Task: estimate the PBE result for LaNiLi in P$\bar{6}$2m, hexagonal (-3.6% uniaxial strain along [0001]).
Answer: volume 20.6 Å³/atom

Measurements on BaSnO3 (Pm-3m) find a volume of 13.87 Å³/atom (diffraction).
Task: estimate the PBEsol result for BaSnO3 in Imma.
Answer: volume 14.1 Å³/atom